DFT results

Compound; Space group; System; Method; Volume [Å³/atom]; lab value
C2H2N6O4; P21/c; at 2 GPa; rVV10; 9.9; C2H2N6O4 (P21/c) at ambient pressure: volume = 11.47 Å³/atom (293 K, diffraction)
BaMgAuSi2; I-4m2; -; AM05; 21.3; -